{"formula": "(010) orthorhombic ordered Zr0.5Ti0.5C surface", "sg": "Pmmn, No. 59", "case": "4.8 Å film", "xc": "LDA", "electron work function [eV]": 4.5}
{"formula": "tetragonal Co4Fe3", "sg": "I4mm, No. 107", "xc": "r2SCAN", "remark": "doubtful: it includes the strain energy of another functional's geometry", "ΔHf [eV atom⁻¹]": -0.1}
{"formula": "tetragonal CuNiFeCr", "sg": "P4mm, No. 99", "xc": "PBE", "theoretical bandgap energy [eV]": 0.0}
{"formula": "trigonal GaInPAs", "sg": "P3m1, No. 156", "case": "substitutional Zn impurity at the Ga site (ZnGa) (next to 4 As), 1 in 9", "xc": "PBEsol", "remark": "doubtful", "ΔE_sub [eV]": 0.7}
{"formula": "monoclinic Ga3InAl2As6", "sg": "Cm, No. 8", "xc": "GFN1-xTB (tight binding)", "mean atomic volume [Å³ per atom]": 23}
{"formula": "AgAu2", "sg": "Immm", "case": "(010) surface, 10.2 Å film", "xc": "WC", "electron work function [eV]": 4.8}
{"formula": "LiScTe2", "sg": "R3m", "case": "(11-20) surface, 9.2 Å film", "xc": "r2SCAN", "electron affinity (EA) [eV]": 3.9}
{"formula": "triclinic W2CuLi2O8", "sg": "P-1, No. 2", "xc": "PBE", "theoretical widest gap in the density of states around EF [eV]": 1.664}
{"formula": "monoclinic ReMoS2Se2", "sg": "Cm, No. 8", "case": "freestanding sheet, 1 layer", "xc": "PBE+D3(BJ)", "cleavage energy [J/m^2]": 0.6}
{"formula": "ordered GaTe0.5Se0.5", "case": "neutral Ga vacancy (VGa) (next to 1 Ga and 3 Se) in a sheet, 36-atom cell", "xc": "PBEsol", "remark": "doubtful", "electron work function [eV]": 5.0}
{"formula": "(11-20) rhombohedral RuBiO3 surface", "sg": "R3c, No. 161", "case": "5.8 Å film", "xc": "PBE", "density of states within about 0.2 eV of the Fermi energy [states/eV per atom]": 0.669}
{"formula": "(010) orthorhombic Al3P2As surface", "sg": "Imm2, No. 44", "case": "17.6 Å film", "xc": "PBE", "valence band maximum below the vacuum level [eV]": 5.5}
{"formula": "CdI2-type H2ZnO2", "xc": "PBE+D3(BJ)", "mean atomic volume [Å³ per atom]": 8, "measured": "H2ZnO2 (P212121): volume = 10.69 Å³/atom (diffraction)"}
{"formula": "(110) cubic HfSiO4 surface", "sg": "F-43m, No. 216", "case": "11.7 Å film", "xc": "r2SCAN", "remark": "doubtful: it includes the strain energy of another functional's geometry", "surface energy σ [J/m^2]": 1.7}
{"formula": "(001) theta-Ga2Cu surface", "case": "11.5 Å film", "xc": "PBE", "density of states within about 0.2 eV of the Fermi energy [states/eV per atom]": 0.393}
{"formula": "monoclinic ScLuGe2O7", "sg": "C2, No. 5", "xc": "vdW-DF", "harmonic mean of the directional hole effective masses [m_0]": 2.708}
{"formula": "Mo2CSi", "sg": "Pmn21", "xc": "r2SCAN", "mean atomic volume [Å³ per atom]": 13}
{"formula": "cubic BiHgCa", "sg": "F-43m, No. 216", "case": "substitutional Cd impurity at the Hg site (CdHg), 1 in 8", "xc": "PBEsol", "density of states within about 0.4 eV of the Fermi energy [states/eV per atom]": 0.548}
{"formula": "zinc-blende HgSe", "sg": "F-43m, No. 216", "xc": "PBE+D4", "bulk modulus B [GPa]": 48, "measured": "bulk modulus = 51.7 GPa (zincblende)"}
{"formula": "monoclinic Sr3Ba3P4O16", "sg": "C2/m, No. 12", "case": "substitutional F impurity at the O site (FO) (site 1 of 6), 1 in 16", "xc": "SevenNet-0+D3(BJ) (machine-learned potential)", "ΔE_sub [eV]": 2.0}
{"formula": "(100) orthorhombic VScSi2 surface", "sg": "Pmn2_1, No. 31", "case": "7.2 Å film", "xc": "PBE", "electron work function [eV]": 3.9}
{"formula": "delta-MoN", "sg": "P63mc", "case": "neutral N vacancy (site 2 of 2), 32-atom cell, N-rich", "xc": "PBEsol", "remark": "doubtful: it includes the strain energy of another functional's geometry", "E_form [eV]": 2.8}
{"formula": "BiCu", "sg": "P63/mmc", "xc": "r2SCAN", "mean atomic volume [Å³ per atom]": 21}
{"formula": "CuH", "sg": "P63mc", "case": "(10-10) surface, 12.2 Å film", "xc": "PBE", "remark": "doubtful: it includes the strain energy of another functional's geometry", "surface energy σ [J/m^2]": 0.6}